Simulation summary

In4BaTe7 in Pmn21, no. 31 by G0W0 from r²SCAN => complexity factor of the electrons by G0W0 2.1, electron mass by G0W0, in the lightest direction 0.17 mₑ, electron mass by G0W0, in the heaviest direction 1.63 mₑ, assured complexity factor of the electrons by G0W0 2.1, assured density-of-states mass of the electrons by G0W0 0.66 mₑ
SnGa2ZnP4 in I-42m, no. 121 by r²SCAN => computed least direct gap 1.70 eV
Hf2GeSb3 in P-4m2 by r²SCAN => formation energy -0.5 eV per atom
wolframite-type MgWO4 in P2/c by HSE06 => formation energy -2.5 eV per atom; vs experiment: formation enthalpy -1517 kJ/mol (298 K)
CdHgTeSe in I212121, no. 24, temperature: 300 by r²SCAN+rVV10 => lattice thermal conductivity along c at 300 K by the Boltzmann equation in r2SCAN 0.44 W/(m K)
Ni3Mo2P in P63/mmc, no. 194 by r²SCAN => density 9.35 g/cm³, energy above competing phases -11 meV/atom, cohesive energy 5.08 eV/atom, states at Fermi level 0.48 per eV per atom; vs experiment: density 9.15 g/cm³ (MgZn2 type, X-ray density, X-ray diffraction)
Ba3GeO in Pnma, no. 62 by HSE06 => computed least direct gap 0.64 eV; vs experiment: optical gap 0.58 eV (at an unstated temperature, by diffuse reflectance, on a polycrystal)
Cu2SiTe3 in Cc, no. 9 by r²SCAN+rVV10 => lowest optical vibration at Γ 44 cm⁻¹, highest vibration at Γ, with the longitudinal shift 366 cm⁻¹
WTaSe4 in P-6m2, no. 187 by rev-vdW-DF2 => computed band gap 0.0 eV
AuZnCsSe2 in Cmme, no. 67, temperature: 900, carriers: electrons, doping: 19 by r²SCAN => mobility of electrons at 900 K by AMSET along the second-best axis 7 cm²/(V s), share of polar phonons in the pure crystal's scattering of electrons at 900 K 96 %, rate at which polar phonons scatter electrons in the pure crystal at 900 K 495.2 per ps, mobility with 10¹⁹ electrons per cm³ at 900 K by AMSET 6 cm²/(V s), conductivity with 10¹⁹ electrons per cm³ at 900 K by AMSET 10 S/cm, peak power factor with electrons at 900 K by AMSET along the best axis 12.9 μW/(cm K²)
BeSiAsP in Cc, no. 9, temperature: 300 by HSE06 => lattice thermal conductivity along c at 300 K by the Boltzmann equation in HSE06 88.21 W/(m K)
LiMn2P3O10 in P21/m by r²SCAN+U => largest atomic moment 4.25 μB, magnetisation 0.00 T, lead of parallel spins over the best other order -5 meV per magnetic atom
B8O in Cm, no. 8 by r²SCAN => magnetic moment 0.0 μB per atom
Bi4GeS7 in P-3m1, no. 164 by HSE06+D3 => computed band gap 1.1 eV
CrScO3 in Pnma, no. 62 by r²SCAN => bulk modulus 219 GPa
Al3Co20B6 in Fm-3m, no. 225 by r²SCAN, quasi-harmonic to first order => mean linear thermal expansion at 300 K by r2SCAN 12.33 10⁻⁶/K, mean linear thermal expansion from 300 to 1000 K by r2SCAN 14.1 10⁻⁶/K, mean Grüneisen parameter at 300 K by r2SCAN 2.19, thermal pressure coefficient at 300 K by r2SCAN 8.06 MPa/K
Sc(TeO3)F in Pnna by r²SCAN => magnetic moment 0.0 μB per atom
AlLu3O6 in R-3, no. 148, (21-34) surface plane by r²SCAN => surface energy 1.5 J/m²
PdSr2O3 in C2/c, no. 15, temperature: 300, grain: 20 by r²SCAN => lattice thermal conductivity in its best direction at 300 K by the Boltzmann equation in r2SCAN 2.31 W/(m K), mean lattice thermal conductivity with one isotope of each element at 300 K by the Boltzmann equation in r2SCAN 2.10 W/(m K), share of the heat-carrying phonons' scattering that is by four-phonon collisions at 300 K by the Boltzmann equation in r2SCAN 26.2 %, free path beyond which half of the heat is carried at 300 K by the Boltzmann equation in r2SCAN 3.9 nm, lattice thermal conductivity along a at 300 K by the Boltzmann equation in r2SCAN 2.11 W/(m K), lattice thermal conductivity along b at 300 K by the Boltzmann equation in r2SCAN 1.83 W/(m K)
wurtz-stannite MgCu2SiSe4 by Boltzmann equation in the hybrid HSE06 => share of the lattice thermal conductivity that is tunnelling between modes at 300 K by the Boltzmann equation in HSE06 4.12 %, ratio of the best direction's lattice thermal conductivity to the worst's at 300 K by the Boltzmann equation in HSE06 1.28, lattice thermal conductivity in HSE06 at 300 K in the worst direction 2.80 W/(m K), mean width of the phonons, as a share of their frequency, at 300 K by the Boltzmann equation in HSE06 2.60 %, mean lattice thermal conductivity at 300 K by the Boltzmann equation in HSE06 3.27 W/(m K)
CuHo5S4 in I4/m, no. 87 by r²SCAN (remark: 4f moments left out) => magnetic moment 0.0 μB per atom
Mo2SeS3 in P3m1, no. 156 by strained cells' levels (r²SCAN, without spin-orbit coupling) => electrons' deformation potential 3.6 eV
Sr3CaO4 in Imm2 by r²SCAN => formation energy -2.9 eV per atom
Fe2SmGe2 in I4/mmm, no. 139 by r²SCAN+DMFT at 600 K with a fixed double counting (remark: 4f levels left out) => daylight transmittance of a metal's 10 nm film by DMFT 29 %, paramagnet's gap in DMFT's optics 0.0 eV, weight of the conductivity under 0.5 eV by DMFT, as a share of the bands' 71 %, absorption coefficient at 5000 nm by DMFT 22.2 per μm, reflectance at 5000 nm by DMFT 79 %, solar absorptance of a flat surface by DMFT 48.6 %; vs experiment: band gap 0 eV (metallic, no gap)
ZnAlAsSe in R3m by r²SCAN => formation energy -0.7 eV per atom
Ir6ZrU in P4/mmm, no. 123 by r²SCAN => volume 16 Å³ per atom
In4ZrMg2 in I4/mmm, no. 139 by r²SCAN, for the best-conducting or the mean polarisation (remark: above a zero of ε1 at 0.87 eV that is too damped to count) => energy of the lowest plasmon for the best-conducting or the mean polarisation 12.25 eV
orthorhombic YF3 in Pnma, no. 62 by r²SCAN => lattice thermal conductivity in its best direction at 300 K by the Boltzmann equation in r2SCAN 5.01 W/(m K)
Ta2MgO6 in P42/mnm, no. 136 by Boltzmann equation in r²SCAN => share of the lattice thermal conductivity that is tunnelling between modes at 300 K by the Boltzmann equation in r2SCAN 8.10 %, ratio of the lattice thermal conductivity in r2SCAN at 300 K in the best direction to that in the worst 1.13, lattice thermal conductivity in r2SCAN at 300 K in the worst direction 6.26 W/(m K), mean width of the phonons, as a share of their frequency, in r2SCAN at 300 K 3.1 %, mean lattice thermal conductivity at 300 K by the Boltzmann equation in r2SCAN 6.78 W/(m K)
AgScS2 in R3m, (10-11) surface by r²SCAN+rVV10 => surface energy 0.7 J/m²
TiMg3BaN4 in Cm, no. 8 by r²SCANh => magnetic moment 0.0 μB per atom
W5Si3 in I4/mcm, (211) surface by r²SCAN => surface energy 2.5 J/m²